Calculated properties

Cr5B3 (space group I4/mcm, #140), +1.5% biaxial strain in the (001) plane by HISS => volume 8.9 A^3/atom [experiment: unstrained Cr5B3 (I4/mcm): volume = 9.18 Å³/atom (diffraction)]
HfZrSbP (space group P-6m2, #187) by HSE06 hybrid DFT => volume 20.7 A^3/atom
C3ClN (space group P21/m) by rev-vdW-DF2 => volume 17.3 A^3/atom
NiAs-type niobium(II) sulfide (space group P6_3/mmc, #194), at 5 GPa by PET-MAD-S 1.6 (machine-learned potential) => volume 15.2 A^3/atom [experiment: NbS (P63/mmc) at ambient pressure: volume = 15.42 Å³/atom (diffraction)]